Computed values

Crystal & Symmetry & expt. & Method & Remark & Result \\
\hline
Al2 Fe1 Ta1 & P4/nmm & - & DFT (r2SCAN) & - & maximum magnetic moment on an individual atom 2.65 μB; spontaneous magnetization 0.00 T; Fermi-level spin polarization magnitude 0.00 %; energy change from FM to the most stable non-FM ordering -21 meV per magnetic atom \\
Ba3 Cu2 Ga1 & Cmcm & - & DFT (r2SCAN) & the magnetic order is undecided & maximum magnetic moment on an individual atom 0.05 μB; spontaneous magnetization 0.01 T; Fermi-level spin polarization magnitude 6 % \\
Al8 Fe4 Sm1 & P1 & - & DFT (r2SCAN) & 4f moments left out; the magnetic order is undecided & maximum magnetic moment on an individual atom 2.93 μB; spontaneous magnetization 0.00 T; Fermi-level spin polarization magnitude 0.00 %; energy change from FM to the most stable non-FM ordering -4 meV per magnetic atom \\
Bi5 La1 Mn2 Sn1 & P2₁/m & - & r2SCAN+rVV10 & the magnetic order is undecided & maximum magnetic moment on an individual atom 3.88 μB; spontaneous magnetization 0.00 T; Fermi-level spin polarization magnitude 0.00 %; energy change from FM to the most stable non-FM ordering -108 meV per magnetic atom \\
O2 Ti2 Tl1 & I4/mmm & - & DFT (r2SCAN) & - & maximum magnetic moment on an individual atom 0.47 μB; spontaneous magnetization 0.00 T; Fermi-level spin polarization magnitude 0.00 %; energy change from FM to the most stable non-FM ordering -10.2 meV per magnetic atom \\
Y₂Mn₂Cm₂O₅Te₂F₂ & C2 & - & DFT (r2SCAN) & - & maximum magnetic moment on an individual atom 6.34 μB; spontaneous magnetization 0.00 T; energy change from FM to the most stable non-FM ordering -121.2 meV per magnetic atom \\
NiFe2O4 & C2/m & NiFe2O4 (inverse spinel, Fd-3m): ordered moment = 4.86 μB (for Fe, tetrahedral A site, neutron diffraction); NiFe2O4 (spinel, Fd-3m): saturation magnetisation = 0.336 T & r2SCAN+U & - & maximum magnetic moment on an individual atom 3.90 μB; spontaneous magnetization 0.00 T; energy change from FM to the most stable non-FM ordering -184 meV per magnetic atom \\
Fe5 Mn1 & P6₃mc & - & DFT (r2SCAN) & - & maximum magnetic moment on an individual atom 3.63 μB; spontaneous magnetization 2.53 T; Fermi-level spin polarization magnitude 29 %; energy change from FM to the most stable non-FM ordering 41 meV per magnetic atom \\
KSrRhNbO6 & Fdd2 & - & DFT (r2SCAN) & - & maximum magnetic moment on an individual atom 0.49 μB; spontaneous magnetization 0.09 T; Fermi-level spin polarization magnitude 100 %; energy change from FM to the most stable non-FM ordering 22 meV per magnetic atom \\
Al3 Co3 Mn1 & R-3m & - & DFT (r2SCAN) & the magnetic order is undecided & maximum magnetic moment on an individual atom 3.53 μB; spontaneous magnetization 0.68 T; Fermi-level spin polarization magnitude 34 %; energy change from FM to the most stable non-FM ordering 1 meV per magnetic atom \\
Be1 C2 Gd1 & P4₂/mbc & - & DFT (r2SCAN) & the magnetic order is undecided & maximum magnetic moment on an individual atom 6.97 μB; spontaneous magnetization 0.00 T; Fermi-level spin polarization magnitude 0.00 %; energy change from FM to the most stable non-FM ordering 0.0 meV per magnetic atom \\
Al1 Co4 Y1 & Cccm & Al1 Co4 Y1 (alloy, P6/mmm): ordered moment = 1 μB (for Co, 2 K, powder neutron diffraction); Al1 Co4 Y1 (alloy, P6/mmm): saturation moment per atom = 0.7 μB (4 K, magnetisation to 9 T) & DFT (r2SCAN) & - & maximum magnetic moment on an individual atom 1.89 μB; spontaneous magnetization 0.84 T; Fermi-level spin polarization magnitude 29 %; energy change from FM to the most stable non-FM ordering 77.8 meV per magnetic atom \\